Calculated properties

Q: What does PBEsol give for Fe4Co8Ga3Si (iron cobalt gallium silicide) (Pm-3m)?
A: The net magnetic moment μ is 1.29 μ_B/atom.

Q: What does r2SCAN give for WMoCo3Al3 intermetallic (Pmm2)?
A: The net magnetic moment μ is 0.67 μ_B/atom.

Q: What does HISS give for V4O9 (vanadium oxide) (Pnma) (+1.5% [010] uniaxial strain)?
A: The net magnetic moment μ is 0.15 μ_B/atom.

Task: estimate the HSE06 result for Mg4MnCd3S4Te4 (Cm).
Answer: net magnetic moment μ 0.31 μ_B/atom

Q: What does PBEsol give for BaSrZrMnO6 (F-43m) (FM configuration)?
A: The net magnetic moment μ is 0.30 μ_B/atom.

Task: estimate the LDA result for NbAu2Co intermetallic (P4/mmm).
Answer: net magnetic moment μ 0.32 μ_B/atom

Task: estimate the HSE06 result for Rb2VBr5 (rubidium vanadium bromide) (I4mm).
Answer: net magnetic moment μ 0.25 μ_B/atom

Q: What does PBEsol give for Co2Ag2CuRu (C2/m)?
A: The net magnetic moment μ is 0.79 μ_B/atom.

Task: estimate the rVV10 result for ordered MoVS1.5Te2.5 (P3m1).
Answer: net magnetic moment μ 0.14 μ_B/atom

Q: What does SCAN give for PbSrCrSnO6 (F-43m)?
A: The net magnetic moment μ is 0.20 μ_B/atom.

Task: estimate the PBEsol result for YbMnIn5 intermetallic (P4/mmm) (remark: 4f moments left out).
Answer: net magnetic moment μ 0.41 μ_B/atom

Task: estimate the LAK result for CrPd3 intermetallic (I4/mmm) (P = 5 GPa).
Answer: net magnetic moment μ 0.85 μ_B/atom

Task: estimate the HSE06 result for L12 Ni3Fe (Pm-3m) (under biaxial strain of +1.5% in the (111) plane).
Answer: net magnetic moment μ 1.52 μ_B/atom
In the lab, unstrained Ni3Fe (Cu3Au type, Pm-3m) shows a saturation moment per atom of 1.2 μB (ordered, approximate).

Task: estimate the r2SCAN result for Fe3B (iron boride) (I-42m) (+3% biaxial strain in (001), no Poisson relaxation).
Answer: net magnetic moment μ 1.78 μ_B/atom

Task: estimate the PBEsol+SOC result for UBiTe (uranium bismuth telluride) (P4/nmm).
Answer: net magnetic moment μ 0.74 μ_B/atom
As measured, UBiTe (P4/nmm) has a saturation moment per atom of 0.7333 μB (single crystal, along c, 2 K, VSM magnetisation against field).

Task: estimate the PBEsol result for Pd5Ni7 intermetallic (Cmmm).
Answer: net magnetic moment μ 0.54 μ_B/atom

Task: estimate the TASK result for SrBiFeSnO6 (R3) (remark: not the ground state).
Answer: net magnetic moment μ 0.50 μ_B/atom

Task: estimate the r2SCAN result for FeNi9Zn2 (P4/mmm) (at 5 GPa).
Answer: net magnetic moment μ 0.64 μ_B/atom

Q: What does r2SCAN-L give for IrCo5Ni4 (P3m1)?
A: The net magnetic moment μ is 1.15 μ_B/atom.

Task: estimate the r2SCAN result for FeMo (P4/nmm) (remark: not the ground state).
Answer: net magnetic moment μ 1.23 μ_B/atom

Task: estimate the r2SCAN+D3(BJ) result for VWS3Se (P3m1) (P = 2 GPa).
Answer: net magnetic moment μ 0.15 μ_B/atom

Q: What does PBEsol give for Fe10SnPb (C2/m)?
A: The net magnetic moment μ is 1.80 μ_B/atom.

Q: What does r2SCAN give for CaCoPdGe2 (calcium cobalt palladium germanide) (I-4m2)?
A: The net magnetic moment μ is 0.22 μ_B/atom.

Task: estimate the PBEsol result for Hf2FeN (R3m).
Answer: net magnetic moment μ 0.19 μ_B/atom